Computed values

We ran PBE+D3 on HAsSe3 (R-3) (remark: without LO-TO splitting) and found that its ω_max(Γ) is 798 cm^-1. When Ga2PdLi (No. 225) is calculated with r2SCAN (remark: without LO-TO splitting), the ω_max(Γ) is 354 cm^-1. We ran PET-MAD-S 1.6 (machine-learned potential) on VTi3Si8 (Amm2) (remark: without LO-TO splitting) and found that its ω_max(Γ) is 478 cm^-1. When SnO2 (No. 152) is calculated with LDA (remark: without LO-TO splitting), the ω_max(Γ) is 740 cm^-1. When SnO2 (P42/mnm) is measured, the highest zone-centre phonon is 781 cm⁻¹ (Raman). We ran PBE on ZnBeS2 (No. 122) (remark: without LO-TO splitting) and found that its ω_max(Γ) is 545 cm^-1. We ran PBEsol on TiWO4 (No. 65) (remark: without LO-TO splitting) and found that its ω_max(Γ) is 688 cm^-1. We ran LDA on GeZnTe2 (No. 166) (remark: without LO-TO splitting) and found that its ω_max(Γ) is 167 cm^-1. When LuSiGeNbO8 (No. 119) (at a pressure of 8 GPa) is calculated with PBE (remark: without LO-TO splitting), the ω_max(Γ) is 1047 cm^-1. When ScInN2 (P-3m1) is calculated with PBEsol (remark: without LO-TO splitting), the ω_max(Γ) is 622 cm^-1. We ran PBE on a freestanding sheet of ZrS2 (remark: without LO-TO splitting) and found that its ω_max(Γ) is 334 cm^-1. We ran GFN1-xTB (tight binding) on ZrPtS2Se2 (Pm) (remark: doubtful: it relaxed to a cell whose proportions differ from the given one's by over 8%; without LO-TO splitting) and found that its ω_max(Γ) is 360 cm^-1. We ran PBEsol on InGaN2 (P3m1) (-0.75% uniaxial strain along [1-100]) (remark: without LO-TO splitting) and found that its ω_max(Γ) is 648 cm^-1. We ran PET-MAD-S 1.6 (machine-learned potential) on CdAuLu6 (No. 200) (remark: without LO-TO splitting) and found that its ω_max(Γ) is 167 cm^-1. We ran SevenNet-0 (machine-learned potential) on Zn2PCl (No. 115) (in the unit cell of Ni2PCl) (remark: doubtful: it relaxed to a cell whose proportions differ from the given one's by over 8%; without LO-TO splitting) and found that its ω_max(Γ) is 480 cm^-1. When SnSrO3 (No. 74) is calculated with PBE (remark: without LO-TO splitting), the ω_max(Γ) is 694 cm^-1. When ordered Ge0.875Si0.125 (No. 156) (-0.75% uniaxial deformation along [11-20]) is calculated with GFN1-xTB (tight binding) (remark: without LO-TO splitting), the ω_max(Γ) is 318 cm^-1.